CaCu2P2 (I4/mmm); DFT-r2SCAN; formation energy from the elements: -0.65 eV per atom
Hf3Ta3SiAs2 (P-62m); DFT-PBEsol; mass density: 13.39 g/cm³; DOS(E<sub>F</sub>): 1.23 per eV per atom
NaSbTeO6 (P312); DFT-r2SCAN; mass density: 5.06 g/cm³; decomposition energy (negative if stable): -51 meV atom⁻¹; cohesive energy: 4.01 eV per atom
Nb<sub>3</sub>SbS<sub>6</sub> (P6<sub>3</sub>/mcm, #193); DFT-r2SCAN; ratio of the largest to the smallest principal lattice thermal conductivity at room temperature calculated with r2SCAN: 2.4; lattice thermal conductivity along the least conductive direction at room temperature (r2SCAN): 3.59 W/(m·K); mean relative phonon linewidth at room temperature (r2SCAN): 0.8 %; maximum directional lattice thermal conductivity at room temperature from the Boltzmann transport equation with r2SCAN: 8.77 W/(m·K); mean free path above which phonons carry half of the heat at room temperature (Boltzmann transport, r²SCAN): 34.4 nm; isotopically pure average lattice thermal conductivity at room temperature (r2SCAN, BTE): 7.10 W/(m·K)
K2(OH)Br (P21/m); r²SCAN+rVV10; formation energy from the elements: -1.68 eV per atom
Li<sub>2</sub>VO<sub>3</sub> (Fddd, #70); r²SCAN+U; maximum local magnetic moment: 0.78 Bohr magnetons; net magnetization: 0.00 T; FM stabilisation energy against the most favourable competing order: -8 meV per magnetic atom
CdTe; PBE0; volume per atom: 35.4 Å^3/atom; vs expt.: volume = 34.01 Å³/atom (diffraction)
Rb<sub>3</sub>Ta<sub>3</sub>O<sub>6</sub>(BO<sub>3</sub>)<sub>2</sub> (P-62m, #189); DFT-r2SCAN; electronic contribution to the dielectric constant: 4.00; minimum optical phonon frequency at q = 0: 44 cm-1; maximum zone-center phonon frequency with LO-TO splitting: 1375 cm-1; average frequency ω<sub>avg</sub> of the polar lattice vibrations: 82 cm-1
CsInO<sub>2</sub> (R-3m, #166), carriers: electrons; a model fitted to full electron-phonon transport (PBEsol, on bands fitted to HSE06's); highest direction-averaged electron power factor (PF), modelled by a fit to full matrix elements: 2.6 μW/(cm K²)
Li3FeMoO5 (P1); harmonic phonons (r²SCAN, with PBEsol+U's Born charges); lowest phonon frequency at cell-doubling wave vectors from r2SCAN (negative values denote imaginary modes): 75 cm-1; frequency of the top phonon branch at Γ at the r2SCAN level, ignoring LO-TO splitting: 721 cm-1; zero-point energy (r2SCAN): 70.7 meV atom⁻¹; maximum phonon wavenumber at the r2SCAN level: 745 cm-1; lowest zone-center optical phonon frequency from r2SCAN (imaginary modes shown as negative): 100 cm-1
RbHClF (R3m, #160); DFT-r2SCAN; formation energy from the elements: -1.92 eV per atom
K<sub>4</sub>MgI<sub>6</sub> (Im-3m, #229); r²SCAN+rVV10; maximum Brillouin figure of merit n⁷p²/(ρv): 299.3 10⁻⁹ m² s/kg; pressure dependence of the mean index of refraction d⟨n⟩/dP: 50.16 10⁻³ per GPa; largest stress-optical coefficient: 6.66 per TPa; max. AOFM for longitudinal acoustic waves: 31.5 10⁻¹⁵ s³/kg
SrNiP (P6<sub>3</sub>/mmc, #194), wavelength: 633, thickness: 10; r²SCAN, for the best-conducting or the mean polarisation; lowest plasmon energy ħω_p (highest-conductivity or averaged polarization): 14.36 eV
LiGe<sub>2</sub>As<sub>3</sub> (Cc, #9); r²SCAN+D4; minimum energy spacing between the highest and second-highest valence bands near the band edge: 0.18 eV; effective hole mass m<sub>h</sub>* along the direction of smallest mass: 0.12 m_e; m<sub>h</sub>* along the heaviest direction: 1.82 m_e; splitting between the top two valence bands at the VBM: 0.27 eV; averaged effective mass of the heavier carrier type (electron or hole): 0.29 m_e; electron vs. hole anisotropy contrast: 12.5
CuGaGeS<sub>4</sub> (I-4, #82); DD-r²SCANH with spin-orbit coupling; calculated energy gap: 3.03 eV
NbO<sub>2</sub>Cl (Pnma, #62); r²SCAN+D4; frequency of the lowest-lying optical mode: 18 cm-1; maximum zone-center phonon frequency with LO-TO splitting: 948 cm-1; total width of the hyperbolic bands: 610 cm-1; wavenumber of the lowest infrared-active vibration: 207 cm-1
NaPF6 (P1); r²SCAN+rVV10; volume per atom: 14.8 Å^3/atom; vs expt.: NaPF6 (Fm-3m): volume = 13.79 Å³/atom (diffraction)
Na<sub>2</sub>BiSbS<sub>4</sub> (P2/m, #10); DFT-HSE06; calculated E<sub>g</sub> (direct): 1.92 eV
(NO<sub>2</sub>)BF<sub>4</sub> (I-4, #82); the Bethe-Salpeter equation for an X-ray absorption spectrum (on r²SCAN's bands); N K-edge XANES first-peak cross section (BSE): 15.25 Mb
KBSe<sub>2</sub> (Fddd, #70); DFT-r2SCAN; electronic contribution to the dielectric constant: 4.14
TlHCO<sub>2</sub> (Pnna, #52); DFT-r2SCAN; net magnetization: 0.00 Bohr magnetons per atom
Ba2Au2GeSi (P-6m2); DFT-r2SCAN; minimum optical phonon frequency at q = 0: 48 cm-1; maximum zone-center phonon frequency without the nonanalytic correction: 239 cm-1
KBeBO<sub>3</sub> (P6<sub>3</sub>/m, #176); r²SCAN+rVV10; net magnetization: 0.00 Bohr magnetons per atom
BiScSe<sub>2</sub> (R-3m, #166), wavelength: 633, thickness: 10; r²SCAN+rVV10; CIELAB yellow-blue coordinate b*: -7; C*<sub>ab</sub>: 8; fraction of incident solar radiation absorbed by a flat surface: 53 %; visible light transmittance of a 10 nm thick film: 37 %; hyperbolic window width ΔE: 0.97 eV
TiO<sub>2</sub>-II; DFT-HSE06; calculated energy gap: 4.19 eV; vs expt.: TiO2 (Pbcn): band gap = 3.18 eV (powder, nanostructure, valence-loss EELS and UV-VIS diffuse reflectance)
Cs<sub>2</sub>MgBr<sub>4</sub> (Pnma, #62); DFT-r2SCAN; mass density: 3.59 g/cm³; decomposition energy (negative if stable): 6 meV atom⁻¹; cohesive energy: 3.13 eV per atom
Ta2VO6 (P42/mnm); DFT-r2SCAN; volume per atom: 11.5 Å^3/atom; vs expt.: volume = 11.05 Å³/atom (diffraction)
KSbS<sub>2</sub> (C2/c, #15); the Wannier-Mott model (on r²SCAN's masses and permittivity); exciton Bohr radius (Wannier-Mott model): 9.2 angstrom; exciton binding energy E<sub>b</sub> (Wannier–Mott model): 0.152 eV
BaAg<sub>2</sub>SiS<sub>4</sub> (I222, #23); r²SCAN+rVV10; net magnetization: 0.00 Bohr magnetons per atom
Ga<sub>4</sub>Al<sub>6</sub>Sn (Immm, #71); DFT-r2SCAN; formation energy from the elements: 0.07 eV per atom
ZnIn<sub>2</sub>Se<sub>4</sub> (P6<sub>3</sub>mc, #186); HSE06+D3; net magnetization: 0.00 Bohr magnetons per atom
Tl<sub>2</sub>SrO<sub>2</sub> (R-3m, #166); DFT-r2SCAN (remark: without LO-TO splitting); ω<sub>max</sub>(Γ): 425 cm-1